Calculated properties

Crystal, Space group, Case, experiment, Functional, Remark, Result
Zr4Ga3Si5, Cm, -, -, DFT (r2SCAN), -, avg. 1NN shell distance (Zr site) 2.911 Å
cubic YZrInGa, "F-43m, No. 216", -, -, rev-vdW-DF2, -, N(E) within ~0.2 eV of EF 1.192 states/eV per atom; ⟨vF⟩ 2.967 10⁵ m/s
monoclinic Cs2ZrCl4Br2, "C2/m, No. 12", -, -, vdW-DF2, without LO-TO splitting, highest optical phonon frequency at Γ 282 cm⁻¹
AgCuHgGeSe4, I-4, -1% biaxial strain in the (100) plane, -, PET-MAD-S 1.6+D3(BJ) (machine-learned potential), -, E_strain 0.677 meV/atom; mean in-plane normal stress in the tension-positive convention -0.463 GPa
cubic platinum diphosphide, "Pa-3, No. 205", constrained to the PtAs2 lattice, -, hybrid DFT (HSE06), -, calculated minimum direct energy gap 1.604 eV
tetragonal RbLiWO4, "I-4, No. 82", -, -, DFT-PBEsol, without LO-TO splitting, highest optical phonon frequency at Γ 945 cm⁻¹
2H-SiC, P63mc, +2.4% uniaxial strain along [1-100], "unstrained SiC (cubic, F-43m): smallest direct gap = 6.0 eV (300 K)", HSE03, -, calculated minimum direct energy gap 4.636 eV
monoclinic Ga2SbB2P5, "Cm, No. 8", -, -, DFT (r2SCAN), without LO-TO splitting, highest optical phonon frequency at Γ 743 cm⁻¹
hexagonal ordered SrHgP0.5As0.5, "P-6m2, No. 187", -, -, LDA (VWN), -, N(E) within ~0.2 eV of EF 0.450 states/eV per atom
cubic LaPtCu4, "F-43m, No. 216", -, -, PET-OMat-S (machine-learned potential), without LO-TO splitting, highest optical phonon frequency at Γ 253 cm⁻¹
CuHg2BS4, I-4, +0.75% uniaxial strain along [100], -, DFT-PBEsol, without LO-TO splitting, highest optical phonon frequency at Γ 613 cm⁻¹
tetragonal Mg2PtSn, "P4/mmm, No. 123", -, -, DFT (r2SCAN), -, theoretical density 7.824 g/cc; average distance from each atom to its closest neighbor 2.841 Å; a-axis lattice constant 3.179 Å; length of lattice vector c 7.609 Å; average Pt-site bond length (8 nearest neighbors) 2.728 Å
tetragonal Y3Mg2In, "P4/mmm, No. 123", -, -, optB88-vdW, doubtful: it includes the strain energy of another functional's geometry, enthalpy of formation -0.26 eV/atom
CrB-type vanadium monoboride, -, "ε = -2.4% along [010], all other strain components zero", -, PET-OMAD-S (machine-learned potential), -, E_strain 9.706 meV/atom; uniaxial stress (tension positive) -15.24 GPa
tetragonal SnMg3O4, "P-4m2, No. 115", -, -, hybrid DFT (HSE06), -, enthalpy of formation -2.10 eV/atom
La2AuGe, Amm2, -, -, DFT-PBEsol, -, intrinsic resistivity at 300 K 120.9 uOhm cm
GaBiO4, Cmmm, +2.25% shear strain between [100] and [001], -, DFT (r2SCAN), doubtful, lowest optical phonon frequency at Γ (imaginary shown as negative) 90.38 cm⁻¹
tetragonal Cs2KMoBr4F2, "I4/mmm, No. 139", -, -, DFT-PBEsol, -, mean atomic volume 30.3 Å3/atom
orthorhombic Sr2PtO4, "Cmmm, No. 65", constrained to the Ca2PtO4 lattice, -, B1WC, -, calculated minimum direct energy gap 2.684 eV
orthorhombic K2MgBrClI2, "Immm, No. 71", -, -, hybrid DFT (HSE06), -, calculated energy gap 4.49 eV
CGe2Si5, P3m1, +0.75% shear strain between [11-20] and [1-100], -, DFT-PBEsol, -, N(E) within ~0.2 eV of EF 0.095 states/eV per atom; E_strain 0.162 meV/atom; τ 0.397 GPa
cubic magnesium telluride, "F-43m, No. 216", shear strain of +4.5% between the [001] and [110] directions, unstrained MgTe (F-43m): band gap = 3.6 eV, DFT (r2SCAN), -, calculated minimum direct energy gap 2.939 eV
trigonal Ta3VW2C3, "P3m1, No. 156", -, -, hybrid DFT (HSE06), -, N(E) within ~0.2 eV of EF 0.308 states/eV per atom
rhombohedral Li2LaO6I, "R-3, No. 148", pressure: 8 GPa, -, DFT-PBEsol, -, static relative permittivity 14.2
GaAl2As3, P3m1, "+2% biaxial strain in the (10-10) plane, other dimensions held", -, PET-MAD-S 1.6 (machine-learned potential), -, E_strain 9.167 meV/atom; mean in-plane normal stress in the tension-positive convention 3.050 GPa
orthorhombic titanium trisulfide, "Cmcm, No. 63", -, -, rVV10, -, enthalpy of formation -1.13 eV/atom
orthorhombic CoTeI, "Pmmn, No. 59", +2.4% strain applied along the [100] axis, -, DFT (LDA), -, lowest optical phonon frequency at Γ (imaginary shown as negative) 56.03 cm⁻¹
monoclinic ordered Ge0.625Si0.375, "Cm, No. 8", under biaxial strain of -2% in the (010) plane, -, Tersoff (force field), without LO-TO splitting, highest optical phonon frequency at Γ 464 cm⁻¹
tetragonal NbMoN, "P4/nmm, No. 129", under biaxial strain of +2% in the (001) plane, -, DFT (LDA), -, mean atomic volume 12.5 Å3/atom
orthorhombic La2AuAg3, "Pmm2, No. 25", pressure: 3 GPa, -, hybrid DFT (HSE06), -, lowest optical phonon frequency at Γ (imaginary shown as negative) 54.64 cm⁻¹
CdZn4Se2Te3, R3m, -, -, PET-OMat-S (machine-learned potential), -, lowest optical phonon frequency at Γ (imaginary shown as negative) 25.72 cm⁻¹
rhombohedral Bi2SSe2, "R-3m, No. 166", -, -, rVV10, -, mean atomic volume 28.8 Å3/atom